Simulation summary

When unstrained TeO2 (P41212) is measured, the volume is 14.70 Å³/atom (diffraction). We ran r2SCAN meta-GGA on alpha-TeO2 (+2% biaxial strain in the (001) plane) and found that its volume is 15.4 Å³/atom.
When Ga3N2P (R32) (on the lattice of Ga3N2As) is calculated with r²SCAN+rVV10, the hole mass (harmonic mean over directions) is 1.853 m_e.
When C4H12Br2CuN20 (P4nc, tetragonal) is calculated with HSE06+D3(BJ) (remark: without LO-TO splitting), the highest zone-center phonon frequency is 3638 cm-1.
We ran mBJ on Cs2Sr2PAs (P4mm, tetragonal) (-0.75% biaxial strain in the (001) plane) and found that its calculated smallest direct gap is 2.404 eV.